First-principles data

## CeCo4B4-type LuRh4B4
DFT (r2SCAN) results
volume: 11 Å³/atom
measured: LuRh4B4 (Ccce): volume = 11.36 Å³/atom (diffraction)

## trigonal Bi2In2Te5 (P-3m1, No. 164)
vdW-DF-cx results
volume: 32 Å³/atom

## tetragonal K3Zn2HF6 (I4/mmm, No. 139)
DFT (r2SCAN) results
volume: 14 Å³/atom

## tetragonal LiCu2SbS4 (I-42m, No. 121)
DFT (r2SCAN) results
volume: 20 Å³/atom

## CaNiAl4 (Pmma)
DFT (r2SCAN) results
volume: 17 Å³/atom

## rhombohedral Mn3CoSi4 (R3, No. 146)
DFT (PBEsol) results
volume: 11 Å³/atom

## monoclinic Cu2SnBr6 (P21/c, No. 14)
r²SCAN+rVV10 results
volume: 27 Å³/atom

## tetragonal Ca3Ga2Sn3O12 (I41/acd, No. 142)
DFT (r2SCAN) results
volume: 13 Å³/atom